Computed values

compound, symmetry, case, theory, remark, result, experiment
WN₂, Fd3̄m, +4.5% [001] uniaxial strain, DFT (PBE), -, density 4.439 g/cm³; mean distance to the nearest neighbour 1.862 Å; shortest distance from W to its first shell of neighbours 1.862 Å; longest distance from W to its first shell of neighbours 1.862 Å; mean transverse strain -1.912 %, unstrained WN2 (phase not stated): density 7.7 g/cm³ (298 K)
ordered Hf₀.₅Zr₀.₅O₂, P2₁/c, -, WC, -, computed band gap 3.70 eV, -
HfSSe, P3m1, -, PBE+D3(BJ), -, volume 22.9 Å³ per atom, -
TiPt₄Al, F4̄3m, -, r2SCAN+rVV10, doubtful: it includes the strain energy of another functional's geometry, formation energy -0.38 eV per atom, -
TiGeC2, P63mc, -, DFT-LDA, -, volume 12.2 Å³ per atom, -
Ti2Mo2SeTe7, P3m1, -0.8% biaxial strain in the (0001) plane, rev-vdW-DF2, -, "density of states within about 0.4 eV of the Fermi level 0.490 states/eV per atom; energy relative to the unstrained cell 1.258 meV/atom; mean in-plane stress, positive in tension -0.924 GPa", -
rock salt SiC, -, +3% biaxial strain parallel to (001), DFT (PBEsol), without LO-TO splitting, highest zone-center phonon frequency 572 cm⁻¹, "unstrained SiC (3-layer polytype, F-43m): highest zone-centre phonon 795 cm⁻¹ (Raman)"
ZrTiSi2, P21/m, -0.5% biaxial strain in the (100) plane, DFT (PBE), -, "density of states within about 0.2 eV of the Fermi level 0.311 states/eV per atom; energy relative to the unstrained cell 0.851 meV/atom; mean in-plane stress, positive in tension -1.539 GPa", -
ordered NaTa₀.₅Nb₀.₅O₃, Amm2, -, revPBE, -, formation energy -2.41 eV per atom, -
ScInY2O6, R3, -2% biaxial strain in the (10-10) plane, DFT (PBEsol), -, mean electron effective mass 0.48 electron masses, -
Be₃ZnS₃Se, R3m, -, DFT (PBEsol), -, static dielectric constant 8.2, -
FePtNi₂, Fm3̄m, -, r2SCAN+rVV10, "doubtful: a missing or small moment may come from starting with too little spin, or none", volume 11.6 Å³ per atom, -